GGA-PBE gives NiFeB2 (Pmn2_1, orthorhombic) (+1.5% [100] uniaxial strain) a largest Ni–ligand distance in the first coordination shell of 2.206 Å and a strain averaged over the two transverse directions of -0.555 %.
GLLB-SC predicts that Nb2MgPbSr2O9 (P-3m1, trigonal) (remark: doubtful: the k-points may have missed a band edge, or a crossing of bands) has a calculated band gap Eg of 5.32 eV.
r²SCAN predicts that Hg2Mg2SeTe3 (Fmm2, orthorhombic) has an average electron effective mass of 0.10 m0.
MACE-MPA-0 (machine-learned potential) predicts that NbMnAs2 (P-3m1, trigonal) (-2% (0001) biaxial strain) has a V/N of 16.6 Å³/atom.
rev-vdW-DF2 predicts that BP (P-6m2, hexagonal) (remark: without LO-TO splitting) has an ω_max(Γ) of 964 cm-1. Experiment gives BP (zinc blende, F-43m) a highest zone-centre phonon of 794 cm⁻¹ (300 K, Raman scattering).
LAK gives TaIrO4 (P21/c) (on the lattice of TaNbO4) a calculated band gap Eg of 0.99 eV.
LDA gives AlGa3In2As6 (P3m1, trigonal) (-0.5% (0001) biaxial strain) a V/N of 23.8 Å³/atom.
revTPSS predicts that Zr2LaNaO6 (Fm-3m, cubic) (remark: doubtful: it includes the strain energy of another functional's geometry) has an E_f of -3.08 eV/atom.
GGA-PBEsol gives 2H-AlP a GH of 43.96 GPa, a VRH-averaged elastic modulus E of 112.8 GPa, a total energy per atom referenced to the zinc-blende (B3) structure of 2.96 meV atom⁻¹, a VRH Poisson's ratio of 0.283 and a Vickers hardness HV from an empirical formula of 6.638 GPa. In the lab, AlP (zincblende, F-43m) shows a Vickers hardness of 9.4 GPa.
GGA-PBEsol gives CuVI2F (P2/m, monoclinic) a D(E) averaged from about 0.2 eV below to about 0.2 eV above EF of 0.612 states/eV per atom, a spin polarization near EF of 89.61 % and a maximum atom-resolved spin moment of 2.414 μ_B.
GGA-PBE predicts that TaLaO4 (P-4m2, tetragonal) has an E_f of -2.88 eV/atom.
GGA-PBE gives GaCdAg4La2 (R-3m, rhombohedral) an E_f of -0.28 eV/atom.
r²SCAN predicts that MoSiC2 (P3m1, trigonal) has a V/N of 11.5 Å³/atom.
GFN1-xTB (tight binding) gives MoWS4 (R3m, rhombohedral) (remark: doubtful: it relaxed to a cell whose proportions differ from the given one's by over 8%) a hole effective mass mh* harmonically averaged over directions of 0.664 m0.
PET-OMat-S (machine-learned potential) gives ZnAg2O2 (P2_1/c, monoclinic) (+2% biaxial strain parallel to (100), zero out-of-plane strain) an E(ε) − E(0) of 6.740 meV atom⁻¹ and an average in-plane stress (tensile positive) of 3.430 GPa.
r²SCAN predicts that HfTiO4 (R-3m) has a hole effective mass mh* harmonically averaged over directions of 0.648 m0.